First-principles data

At the DFT (r2SCAN) level, zinc blende ZnSe (+3.6% biaxial strain parallel to (001)) shows a mean atomic volume of 23.2 A^3/atom. Experiment gives unstrained ZnSe (F-43m) a volume of 22.55 Å³/atom (diffraction).
At the DFT (r2SCAN) level, rhombohedral PbGe (R3m) shows a mean atomic volume of 32.1 A^3/atom.
According to DFT-PBEsol, tetragonal BaSrHf2O6 (P4/mmm) (+2% biaxial strain parallel to (100)) (remark: doubtful) has a directional harmonic mean hole mass ⟨1/m_h*⟩⁻¹ of 1.229 m_e and an E_strain of 12.70 meV/atom.
At the HSE06@PBE level, tetragonal ordered Ga0.25Al0.75Sb (P-4m2) (at p = 8 GPa) shows a calculated electronic band gap of 1.37 eV.
At the PET-OMat-S (machine-learned potential) level, a freestanding sheet of PbCl2 (in-plane strain: +1.5%, biaxial) (remark: without LO-TO splitting) shows a top zone-centre optical mode of 166 cm-1.
At the PET-MAD-S 1.6 (machine-learned potential) level, MnCo (P-6m2) (-3% uniaxial strain along [0001]) shows a mean atomic volume of 10.0 A^3/atom.
According to DFT-PBEsol, tetragonal Y2Cr2O3S3 (P-4m2) has an E_form of -1.80 eV/atom.
According to PBEsol+D3, trigonal SnGeSi2O8 (P321) (P321 site ordering, fraction of unlike pairs = 0%) has a calculated electronic band gap of 2.45 eV.
At the DFT-PBEsol level, tetragonal LaCuOSe (P4/nmm) shows a mean atomic volume of 17.4 A^3/atom. As measured, it has a volume of 18.19 Å³/atom (diffraction).
At the DFT-PBE level, tetragonal ordered Sc0.5In0.5N (P4/mmm) (at p = 3 GPa) shows an effective mass of electrons of 0.10 m_e.
According to DFT (r2SCAN), a freestanding sheet of ordered In0.5Ga0.5S (in-plane strain: +1%, biaxial) has an E_strain of 1.415 meV/atom and a mean in-plane 2D stress (positive = tensile) of 0.945 N/m.
According to MACE-MPA-0 (machine-learned potential), tetragonal Ba2PbZrO6 (P4/mmm) has a mean atomic volume of 15.9 A^3/atom.
According to DFT-PBEsol, orthorhombic Ta2WMoP4 (Pmm2) has an E_form of -0.80 eV/atom.
At the DFT-PBEsol level, hexagonal InAlSe3 (P6_3/mmc) shows a bulk modulus B of 64 GPa.
According to DFT-PBEsol, Mn2SSe (R-3m) (+3.6% biaxial strain in the (11-20) plane, other dimensions held) (remark: not the ground state) has a net magnetization of 2.19 Bohr magnetons per atom.
At the DFT-PBEsol level, a freestanding sheet of CuSnO2 (in-plane strain: +2.25%, biaxial) shows an E_strain of 11.38 meV/atom and a mean in-plane 2D stress (positive = tensile) of 2.270 N/m.